* Ti2IrBe (space group F-43m): DFT (r2SCAN) highest magnetic moment on any atom 0.70 Bohr magnetons, spontaneous magnetization 0.21 T, absolute spin polarisation at the Fermi level 98 %, E(lowest non-FM order) − E(FM) 9 meV per magnetic atom
* NaSr15Ir8Ta8O48 (space group P1, no. 1): DFT (r2SCAN) highest magnetic moment on any atom 0.36 Bohr magnetons, spontaneous magnetization 0.00 T, E(lowest non-FM order) − E(FM) -2 meV per magnetic atom
* Lu3Y3Ni2 (space group Pmc21, no. 26): DFT (r2SCAN) highest magnetic moment on any atom 0.08 Bohr magnetons, spontaneous magnetization 0.07 T, absolute spin polarisation at the Fermi level 17 %
* TcSi23O48 (space group C2, no. 5): PBE0 (remark: the magnetic order is undecided) highest magnetic moment on any atom 1.50 Bohr magnetons, spontaneous magnetization 0.04 T
* GaTi4Se8I (space group R3m, no. 160): r2SCAN+rVV10 (remark: the magnetic order is undecided) highest magnetic moment on any atom 0.52 Bohr magnetons, spontaneous magnetization 0.05 T, absolute spin polarisation at the Fermi level 96 %, E(lowest non-FM order) − E(FM) 0.0 meV per magnetic atom
* FeBe2 (space group Fd-3m, no. 227): DFT (r2SCAN) highest magnetic moment on any atom 2.45 Bohr magnetons, spontaneous magnetization 0.98 T, absolute spin polarisation at the Fermi level 36 %, E(lowest non-FM order) − E(FM) 109 meV per magnetic atom; vs measured: FeBe2 (P63/mmc): saturation moment per atom = 0.65 μB (magnetization)
* LaBi8Fe7(BO3)16 (space group P-1, no. 2): r2SCAN+U (remark: the magnetic order is undecided) highest magnetic moment on any atom 4.05 Bohr magnetons
* TbCo2As2 (space group I4/mmm, no. 139): DFT (r2SCAN) (remark: 4f moments left out; the magnetic order is undecided) highest magnetic moment on any atom 0.93 Bohr magnetons, spontaneous magnetization 0.26 T, absolute spin polarisation at the Fermi level 0.00 %, E(lowest non-FM order) − E(FM) 3 meV per magnetic atom
* Cr9Si2O15(CH3)2(BO3) (space group P-1, no. 2): r2SCAN+U+rVV10 highest magnetic moment on any atom 2.40 Bohr magnetons, spontaneous magnetization 0.00 T, E(lowest non-FM order) − E(FM) -89 meV per magnetic atom
* La2NiSiO6 (space group R-3, no. 148): DFT (r2SCAN) highest magnetic moment on any atom 1.66 Bohr magnetons, spontaneous magnetization 0.00 T, E(lowest non-FM order) − E(FM) -8 meV per magnetic atom
* HfVTe4 (space group P2/m, no. 10): r2SCAN+rVV10 highest magnetic moment on any atom 1.78 Bohr magnetons, spontaneous magnetization 0.10 T, absolute spin polarisation at the Fermi level 43 %, E(lowest non-FM order) − E(FM) 20 meV per magnetic atom
* YRu3O9 (space group Cmc21): r2SCAN+rVV10 highest magnetic moment on any atom 1.40 Bohr magnetons, spontaneous magnetization 0.00 T, E(lowest non-FM order) − E(FM) -156 meV per magnetic atom
* Th2MoTc2CoSi4 (space group Ibam, no. 72): DFT (r2SCAN) (remark: the magnetic order is undecided) highest magnetic moment on any atom 0.32 Bohr magnetons, spontaneous magnetization 0.08 T, absolute spin polarisation at the Fermi level 32 %, E(lowest non-FM order) − E(FM) 1 meV per magnetic atom
* NpZrC2 (space group R-3m, no. 166): DFT (r2SCAN) highest magnetic moment on any atom 2.45 Bohr magnetons, spontaneous magnetization 0.00 T, absolute spin polarisation at the Fermi level 0.00 %, E(lowest non-FM order) − E(FM) -22 meV per magnetic atom
* β-MnS (space group F-43m, no. 216): DFT (r2SCAN) highest magnetic moment on any atom 4.12 Bohr magnetons, spontaneous magnetization 0.00 T, E(lowest non-FM order) − E(FM) -195 meV per magnetic atom; vs measured: ordered moment = 5 μB (β, zinc blende, for Mn)
* GdAl23ZrSi5O48 (space group Pm): DFT (r2SCAN) (remark: the magnetic order is undecided) highest magnetic moment on any atom 6.80 Bohr magnetons, spontaneous magnetization 0.11 T, E(lowest non-FM order) − E(FM) 0.0 meV per magnetic atom
* CoMn3MoN5 (space group Cmc21, no. 36): DFT (r2SCAN) highest magnetic moment on any atom 3.38 Bohr magnetons, spontaneous magnetization 0.00 T, absolute spin polarisation at the Fermi level 0.00 %, E(lowest non-FM order) − E(FM) -121 meV per magnetic atom
* ThMnSi (space group Pnma): SCAN highest magnetic moment on any atom 3.47 Bohr magnetons, spontaneous magnetization 0.00 T, absolute spin polarisation at the Fermi level 0.00 %, E(lowest non-FM order) − E(FM) -125 meV per magnetic atom
* FeRhAl2 (space group I4/mmm, no. 139): DFT (r2SCAN) highest magnetic moment on any atom 2.16 Bohr magnetons, spontaneous magnetization 0.00 T, absolute spin polarisation at the Fermi level 0.00 %, E(lowest non-FM order) − E(FM) -119 meV per magnetic atom
* CuGe7V8O32 (space group Cm, no. 8): DFT (r2SCAN) highest magnetic moment on any atom 0.81 Bohr magnetons, spontaneous magnetization 0.00 T, E(lowest non-FM order) − E(FM) -14 meV per magnetic atom
* MnN (space group F-43m, no. 216): DFT (r2SCAN) highest magnetic moment on any atom 2.84 Bohr magnetons, spontaneous magnetization 0.00 T, absolute spin polarisation at the Fermi level 0.00 %, E(lowest non-FM order) − E(FM) -151 meV per magnetic atom; vs measured: MnN (theta-MnN, tetragonally distorted NaCl type, I4/mmm): ordered moment = 3.3 μB (for Mn, 300 K, neutron powder diffraction)
* GdAg24AlRh6F48 (space group P-1, no. 2): DFT (r2SCAN) (remark: the magnetic order is undecided) highest magnetic moment on any atom 6.83 Bohr magnetons, spontaneous magnetization 0.07 T, E(lowest non-FM order) − E(FM) 0.0 meV per magnetic atom
* LiMgAl4V6O16 (space group R3m, no. 160): DFT (r2SCAN) (remark: the magnetic order is undecided) highest magnetic moment on any atom 1.70 Bohr magnetons, spontaneous magnetization 0.21 T, absolute spin polarisation at the Fermi level 100 %, E(lowest non-FM order) − E(FM) -66 meV per magnetic atom
* KSr7Ir4Ta4O24 (space group R3, no. 146): DFT (r2SCAN) (remark: the magnetic order is undecided) highest magnetic moment on any atom 0.12 Bohr magnetons, spontaneous magnetization 0.02 T, absolute spin polarisation at the Fermi level 60 %, E(lowest non-FM order) − E(FM) 3 meV per magnetic atom
* W4Si8O27 (space group P4): DFT (r2SCAN) (remark: the magnetic order is undecided) highest magnetic moment on any atom 0.40 Bohr magnetons, spontaneous magnetization 0.04 T, E(lowest non-FM order) − E(FM) 0.0 meV per magnetic atom
* Ni8RhGa (space group Cmmm, no. 65): DFT (PBEsol) highest magnetic moment on any atom 0.65 Bohr magnetons, spontaneous magnetization 0.49 T, absolute spin polarisation at the Fermi level 66 %, E(lowest non-FM order) − E(FM) 6 meV per magnetic atom
* Fe5Co4 (space group I4/mmm, no. 139): DFT (r2SCAN) highest magnetic moment on any atom 3.02 Bohr magnetons, spontaneous magnetization 2.44 T, absolute spin polarisation at the Fermi level 40 %, E(lowest non-FM order) − E(FM) 207 meV per magnetic atom
* BaLa26HfAs26 (space group Pm-3m, no. 221): r2SCAN+rVV10 highest magnetic moment on any atom 0.64 Bohr magnetons, spontaneous magnetization 0.00 T, absolute spin polarisation at the Fermi level 0.00 %, E(lowest non-FM order) − E(FM) -23 meV per magnetic atom
* Sc17Ti4Ta4C21 (space group P-1): DFT (r2SCAN) (remark: the magnetic order is undecided) highest magnetic moment on any atom 0.05 Bohr magnetons, spontaneous magnetization 0.06 T, absolute spin polarisation at the Fermi level 82 %
* Ga5Cr3O12 (space group P21/m, no. 11): r2SCAN+U (remark: the magnetic order is undecided) highest magnetic moment on any atom 2.45 Bohr magnetons, spontaneous magnetization 0.17 T, E(lowest non-FM order) − E(FM) -0.9 meV per magnetic atom
* TiAlSn (space group P4/nmm, no. 129): DFT (r2SCAN) (remark: the magnetic order is undecided) highest magnetic moment on any atom 0.11 Bohr magnetons, spontaneous magnetization 0.03 T, absolute spin polarisation at the Fermi level 16 %, E(lowest non-FM order) − E(FM) 0.0 meV per magnetic atom
* Cu11MnAs4S13 (space group I-4, no. 82): DFT (r2SCAN) highest magnetic moment on any atom 4.10 Bohr magnetons, spontaneous magnetization 0.09 T, absolute spin polarisation at the Fermi level 63 %, E(lowest non-FM order) − E(FM) 8 meV per magnetic atom